DFT results

| Crystal | Space group | System | Theory | Remark | Result | expt. |
|---|---|---|---|---|---|---|
| 8H-SiC | P63mc | +3% equibiaxial strain in (10-10), other strain components zero | GFN1-xTB (tight binding) | - | computed smallest direct gap 2.792 eV | unstrained SiC (3C, F-43m): smallest direct gap = 6.0 eV (298 K) |
| Hf3Si3N8 | R3 | uniaxially strained by +1.5% along [1-100], zero transverse strain | PBEsol | - | computed band gap 2.7 eV | - |
| Sr2CdMoS6 | I4/m | - | PET-OMat-S (machine-learned potential) | - | lowest optical phonon at the zone centre (negative if imaginary) -111.9 cm⁻¹ | - |
| ordered CdS0.25Se0.25Te0.5 | P3m1 | +0.75% (0001) biaxial strain | Stillinger-Weber (force field) | - | volume 30 Å³/atom | - |
| PbZrO3 | Amm2 | [010] axis strained uniaxially by +1% | PET-OMat-S (machine-learned potential) | - | volume 15 Å³/atom | unstrained PbZrO3 (Amm2): volume = 14.36 Å³/atom (diffraction) |
| ZnCd2Hg3S3Te3 | Cm | +1% (001) biaxial strain | Stillinger-Weber (force field) | - | energy relative to the unstrained cell 1.870 meV/atom; mean in-plane stress, positive in tension 1.047 GPa | - |
| SrTiZn4Sb4 | P2/m | - | PBEsol | - | density of states within about 0.2 eV of the Fermi level 0.469 states/eV per atom | - |
| CrTiCN | Cm | -2.4% (001) biaxial strain | LDA | - | net moment 0.0 μB/atom | - |
| Cr2AgTe4 | Fd-3m | +1% biaxial strain in the (001) plane | PBEsol | - | volume 26 Å³/atom | unstrained Cr2AgTe4 (Fd-3m): volume = 26.25 Å³/atom (diffraction) |
| ordered Ge0.25Si0.75 | P-6m2 | +1.5% (11-20) biaxial strain | PBEsol | - | lowest optical phonon at the zone centre (negative if imaginary) 66.43 cm⁻¹ | - |
| CsTlCl3 | Fm-3m | [111] axis strained uniaxially by +2% | PBE | - | computed band gap 1.0 eV | unstrained CsTlCl3 (perovskite): optical gap = 2.5 eV (approximate value) |
| LiZr2NiIn | Cmmm | -0.5% (001) biaxial strain | PBE | - | lattice constant a 10.08 Å; lattice constant b 10.38 Å; lattice constant c 3.524 Å; density 6.542 g/cm³; mean distance to the nearest neighbour 2.637 Å; shortest distance from Zr to its first shell of neighbours 2.558 Å | - |
| AlZn | Pmma | - | PBE | doubtful | mean Fermi velocity 12.60 10⁵ m/s | - |
| Tl4AgScH8 | Cmmm | - | PBE | - | density of states within about 0.4 eV of the Fermi level 0.284 states/eV per atom | - |
| Rb2OsBr6 | Fm-3m | - | MACE-MPA-0 (machine-learned potential) | without LO-TO splitting | top optical phonon 202 cm-1 | - |
| double perovskite Sr2CuTeO6 | - | - | PBEsol | doubtful: the gap is so narrow that the bands may be inverted | mean electron mass 2.14 m_e | - |
| Ge2Sb2Se5 | Cm | - | r²SCAN | - | mean distance from the Se site to its first shell of neighbours 2.889 Å | - |
| hcp Hf | P63/mmc | - | LAK | - | density of states within about 0.2 eV of the Fermi level 0.602 states/eV per atom | - |
| SrLaCuO4 | I4mm | +3% biaxial strain in the (001) plane, other dimensions held | r²SCAN | - | density of states within about 0.2 eV of the Fermi level 0.247 states/eV per atom; mean in-plane stress, positive in tension 8.046 GPa | - |
| Ni3Cu3Sn2 | Amm2 | - | PW91 | doubtful: it includes the strain energy of another functional's geometry | energy of formation -0.1 eV/atom | - |
| ordered HgS0.25Se0.25Te0.5 | Cm | - | PBEsol | - | mean distance from the Hg site to its 4 nearest neighbours 2.720 Å | - |
| La2Zr2O7 | Fd-3m | [111] axis strained uniaxially by -0.5% | PBEsol | - | mean electron mass 0.97 m_e | - |
| Zr4Al3C6 | P63/mmc | - | MACE-MPA-0 (machine-learned potential) | - | volume 12 Å³/atom | - |
| In2GaAl3N6 | Cm | +2.4% uniaxial strain along [100], other dimensions held | PET-MAD-S 1.6+D3(BJ) (machine-learned potential) | - | energy relative to the unstrained cell 6.805 meV/atom; uniaxial stress, positive in tension 7.399 GPa | - |